Calculated properties

HSE06 gives a neutral O vacancy (next to 2 Lu and 2 Ti) in Lu2TiO5 in P21/m (32-atom cell) a calculated widest band gap in the vicinity of the Fermi level of 3.133 eV and a calculated occupied-unoccupied gap of 1.524 eV. HSE06 predicts that Sn3Ge5Se2Te6 in Cm has a calculated widest band gap in the vicinity of the Fermi level of 0.457 eV and a calculated occupied-unoccupied gap of 0.457 eV. HSE06 gives AlAsIn$_4$Sb$_4$ in P1, no. 1 a calculated widest band gap in the vicinity of the Fermi level of 0.479 eV and a calculated occupied-unoccupied gap of 0.479 eV. PBEsol predicts that a neutral missing Br atom in Br$_2$CdCl$_2$Rb$_2$ in I4/mmm, no. 139 (35-atom cell) has a calculated widest band gap in the vicinity of the Fermi level of 2.550 eV and a calculated occupied-unoccupied gap of 0.000 eV. HSE06 predicts that an Y-on-Nb substitution in ζ-Nb$_2$O$_5$ (1 in 8) (remark: doubtful) has a calculated widest band gap in the vicinity of the Fermi level of 1.628 eV. As measured, undoped Nb2O5 (phase not stated) has a band gap of 3.4 eV (approximate). r2SCAN+D3(BJ)-ATM gives a Se-on-P substitution (site 2 of 5) in Al$_4$InP$_5$ in Cm, no. 8 (20% Se) a calculated widest band gap in the vicinity of the Fermi level of 1.796 eV and a calculated occupied-unoccupied gap of 0.000 eV. HSE06 predicts that an In-on-Ge substitution in GeMoO$_8$Y$_2$ in I$\bar{4}$, no. 82 (1 in 4) has a calculated widest band gap in the vicinity of the Fermi level of 3.186 eV, a calculated occupied-unoccupied gap of 0.000 eV, a net spin magnetisation per cell of 1 Bohr magnetons and a maximum site-projected spin moment of 0.132 Bohr magnetons. M05 gives AgBaS$_2$SeY in Cmcm, no. 63 a calculated widest band gap in the vicinity of the Fermi level of 3.540 eV and a calculated occupied-unoccupied gap of 3.540 eV. HSE06 gives a Mo-on-Se substitution (site 1 of 2) in epsilon-InSe (1 in 16) (remark: doubtful: a hybrid seldom loses a moment, so this one has probably kept a false state from its start) a calculated widest band gap in the vicinity of the Fermi level of 0.221 eV, a calculated occupied-unoccupied gap of 0.000 eV, a net spin magnetisation per cell of 0.000 Bohr magnetons and a maximum site-projected spin moment of 0.151 Bohr magnetons. In experiments on undoped InSe (P-6m2), the band gap is 1.31 eV (4 K, near-band-edge photoluminescence peak). HISS predicts that CSScY in P6$_3$mc, no. 186 has a calculated widest band gap in the vicinity of the Fermi level of 0.958 eV and a calculated occupied-unoccupied gap of 0.958 eV. PBEsol predicts that an Ag-on-Zn substitution in β-MoO$_4$Zn (1 in 4) (remark: doubtful: the moment doesn't fit the electron count, so bands are partly filled on this k-mesh) has a calculated widest band gap in the vicinity of the Fermi level of 1.187 eV and a calculated occupied-unoccupied gap of 0.000 eV. Measurements on undoped MoO4Zn (wolframite, P2/c) find a band gap of 3.22 eV. r2SCAN predicts that a Rh-on-Ru substitution in hexagonal perovskite Ba$_3$LaO$_9$Ru$_2$ (1 in 4) (remark: doubtful: the cells may be in different spin or electronic states, so their differences needn't come from the stated change) has a calculated widest band gap in the vicinity of the Fermi level of 0.288 eV. HSE12s gives InGaAlP3 in P1 a calculated widest band gap in the vicinity of the Fermi level of 2.014 eV and a calculated occupied-unoccupied gap of 2.014 eV. MVS predicts that Ba$_2$LaO$_6$Ta in R$\bar{3}$, no. 148 has a calculated widest band gap in the vicinity of the Fermi level of 4.461 eV and a calculated occupied-unoccupied gap of 4.461 eV. HSE06 gives Ag$_3$P$_{11}$ in Cm, no. 8 a calculated widest band gap in the vicinity of the Fermi level of 1.492 eV and a calculated occupied-unoccupied gap of 1.492 eV. HSE06 predicts that a neutral interstitial Cu atom in HgTe$_5$Zn$_4$ in I$\bar{4}$m2, no. 119 (30-atom cell) has a calculated widest band gap in the vicinity of the Fermi level of 1.339 eV and a calculated occupied-unoccupied gap of 0.000 eV. M08-HX gives AlAs$_2$Ga$_2$P in P3m1, no. 156 a calculated widest band gap in the vicinity of the Fermi level of 3.880 eV and a calculated occupied-unoccupied gap of 3.880 eV. r2SCAN predicts that a neutral interstitial Cu atom in CdCl$_6$Na$_2$Sn in R3, no. 146 (30-atom cell) has a calculated widest band gap in the vicinity of the Fermi level of 1.366 eV and a calculated occupied-unoccupied gap of 0.000 eV. HSE06+D3(BJ) gives a Br-on-Se substitution (site 4 of 4) in Ga$_2$InSe$_2$Te in P1, no. 1 (1 in 12) a calculated widest band gap in the vicinity of the Fermi level of 1.038 eV and a calculated occupied-unoccupied gap of 0.000 eV. PBEsol predicts that a Lu-on-La substitution (6-fold site) in AgLa$_3$O$_6$ in P2/m, no. 10 (1 in 12) has a calculated widest band gap in the vicinity of the Fermi level of 1.797 eV and a calculated occupied-unoccupied gap of 1.141 eV. HSE06 gives a neutral La vacancy in LaLuCu2O2Se2 in P4mm (32-atom cell) a calculated widest band gap in the vicinity of the Fermi level of 1.935 eV and a calculated occupied-unoccupied gap of 0.000 eV. TASK gives a neutral Te interstitial in Cd6Se5Te in Pmm2 (24-atom cell) a calculated widest band gap in the vicinity of the Fermi level of 1.289 eV and a calculated occupied-unoccupied gap of 1.289 eV. r2SCANh predicts that a Sn-on-Se substitution in GeSe$_2$ in I$\bar{4}$2d, no. 122 (1 in 32) has a calculated widest band gap in the vicinity of the Fermi level of 1.994 eV and a calculated occupied-unoccupied gap of 1.994 eV. Measurements on undoped GeSe2 (amorphous) find an optical gap of 2.2 eV (optical absorption). DD-r2SCANH predicts that a neutral missing Cl atom in As$_2$Ba$_4$ClI in P2/m, no. 10 (32-atom cell) (remark: doubtful: a hybrid seldom loses a moment, so this one has probably kept a false state from its start) has a calculated widest band gap in the vicinity of the Fermi level of 1.519 eV, a calculated occupied-unoccupied gap of 0.000 eV, a net spin magnetisation per cell of 0.000 Bohr magnetons and a maximum site-projected spin moment of 0.000 Bohr magnetons. PBEsol predicts that Ga substituting for Sc in ScInF4 in P-1 (1 in 6) (remark: doubtful: it relaxed to a cell whose proportions differ from the given one's by over 8%) has a calculated widest band gap in the vicinity of the Fermi level of 2.498 eV and a calculated occupied-unoccupied gap of 2.498 eV. B1WC predicts that Ba$_3$Cu$_2$O$_5$S$_2$Sc$_2$ in I4/mmm, no. 139 has a calculated widest band gap in the vicinity of the Fermi level of 2.924 eV and a calculated occupied-unoccupied gap of 2.924 eV. When it is measured, the band gap is 3.24 eV (powder, diffuse reflectance). r2SCAN+rVV10 predicts that Pb substituting for Li (site 1 of 2) in hexagonal LiO in P63/mmc (1 in 36) has a calculated widest band gap in the vicinity of the Fermi level of 1.663 eV and a calculated occupied-unoccupied gap of 0.000 eV. In the lab, undoped LiO (P63/mmc) shows an optical gap of 3.0 eV (powder, 295 K, UV/Vis diffuse reflectance). HSE06 gives a neutral O interstitial in KNbO$_4$Rb$_2$ in I$\bar{4}$2m, no. 121 (32-atom cell) a calculated widest band gap in the vicinity of the Fermi level of 4.797 eV and a calculated occupied-unoccupied gap of 4.797 eV. r2SCANh predicts that Mg$_2$Pb$_5$S$_7$ in C2/m, no. 12 has a calculated widest band gap in the vicinity of the Fermi level of 0.764 eV and a calculated occupied-unoccupied gap of 0.764 eV. CAM-B3LYP gives a neutral missing Y atom (site 2 of 3) in I$_{10}$RuY$_6$ in P$\bar{1}$, no. 2 (34-atom cell) (remark: doubtful) a calculated widest band gap in the vicinity of the Fermi level of 2.952 eV. PBEsol gives a neutral interstitial Li atom in HMnNiO$_3$ in Cmc2$_1$, no. 36 (24-atom cell) a calculated widest band gap in the vicinity of the Fermi level of 0.449 eV and a calculated occupied-unoccupied gap of 0.000 eV. B1WC gives a Ca-on-Ba substitution in BaSSe$_2$ in P$\bar{4}$2$_1$m, no. 113 (1 in 8) a calculated widest band gap in the vicinity of the Fermi level of 2.057 eV and a calculated occupied-unoccupied gap of 2.057 eV.